First-principles data

HfTiNi6 in P-6m2
functional: DFT-PBEsol
second-order elastic constant C44: 71.32 GPa
Poisson's ratio νH in the Hill approximation: 0.309
polycrystalline longitudinal elastic wave velocity vl: 5.711 km s⁻¹
vt (polycrystal): 3.002 km s⁻¹
θD^el: 438.0 K

ordered Mg0.5Zn0.5SiAs2 in Pc
functional: PET-MAD-S 1.6 (machine-learned potential)
vt (polycrystal): 2.977 km s⁻¹
θD^el: 348.8 K

BeMg3Se4 in I-42m
functional: MACE-MPA-0 (machine-learned potential)
cell volume per atom: 24.5 A^3/atom

Sc4NbTe4 in C2/m
functional: DFT-PBEsol
electronic density of states near the Fermi level (within about 0.2 eV): 0.825 states/eV per atom

V2SnPtS8 in P3m1
functional: r2SCAN0
total magnetic moment per atom: 0.17 Bohr magnetons per atom

YAu4CuGa2 in P4/mmm
functional: DFT-PBEsol
formation energy: -0.36 eV per atom

potassium tellurate in I4/mmm
functional: DFT (LDA)
theoretical electronic band gap: 1.28 eV

CuGa5Te8 in P-42m
functional: PET-OMat-S (machine-learned potential)
average lattice thermal conductivity at room temperature: 3.541 W/mK
basal-plane (⊥ c) lattice thermal conductivity at room temperature: 3.788 W/mK
lattice thermal conductivity κL along c at room temperature: 3.047 W/mK
Tr(κL)/3 at room temperature with zero isotopic mass variance: 3.596 W/mK

ZrMoS4 in Cm
functional: rVV10
formation energy: -1.13 eV per atom

ordered Zn0.5Cd0.5Ge0.5Si0.5As2 in I-4
functional: DFT (LDA)
formation energy: -0.06 eV per atom

NbPt2 in I4/mmm
functional: rev-vdW-DF2
cell volume per atom: 16.3 A^3/atom
lab value: NbPt2 (Immm): volume 15.60 Å³/atom (diffraction)

ordered WS1.5Te0.5 in P1
functional: r2SCAN+D3(BJ)
cell volume per atom: 20.0 A^3/atom

K2PtF4 in P4/mmm
functional: DFT-r2SCAN
cell volume per atom: 18.2 A^3/atom

V7Rh in Im-3m
functional: DFT-r2SCAN
unit-cell edge length a: 5.952 angstrom
density ρ: 7.238 g/cm3
average nearest-neighbor distance: 2.577 angstrom

Sc2ZnAl3 in R-3m, ε_biax = +1.5% in the (0001) plane, all other strains zero
functional: DFT-HSE06
softest optical mode frequency at q = 0 (negative if unstable): 113.0 1/cm

Ra2YSbO6 in Fm-3m
functional: DFT-HSE06
remark: doubtful: it includes the strain energy of another functional's geometry
formation energy: -2.74 eV per atom

In5AlP6 in R3
functional: SevenNet-0 (machine-learned potential)
second-order elastic constant C44: 26.76 GPa
Poisson's ratio νH in the Hill approximation: 0.291
Vickers hardness HV from an empirical formula: 4.252 GPa
polycrystalline longitudinal elastic wave velocity vl: 4.716 km s⁻¹
vt (polycrystal): 2.559 km s⁻¹
θD^el: 289.5 K

PdNiGe in P4/nmm, -0.5% uniaxial strain along [001]
functional: DFT-PBEsol
cell volume per atom: 13.3 A^3/atom

Ca2WSeO8 in I-4
functional: DFT (LDA)
mixing energy relative to CaWO4 and CaSeO4 in the I41/a structure: -3.173 meV/atom

AuIn5S4Se4 in P-42m
functional: DFT-r2SCAN
cell volume per atom: 27.3 A^3/atom

Na2YBiTe3Se in Pm, -2% isotropic strain within the (010) plane
functional: DFT-r2SCAN
softest optical mode frequency at q = 0 (negative if unstable): 44.17 1/cm
one-third of the trace of the high-frequency dielectric tensor: 8.372
mean long-wavelength refractive index: 2.893

chalcopyrite CuBSe2 in I-42d, +3% uniaxial deformation along [110]
functional: RS-DDH
theoretical minimum direct band gap: 2.148 eV

TaPd2 in Immm
functional: DFT (LDA)
softest optical mode frequency at q = 0 (negative if unstable): 125.0 1/cm

ScNb2B4 in Immm
functional: r2SCAN+rVV10+SOC
electronic density of states near the Fermi level (within about 0.2 eV): 0.215 states/eV per atom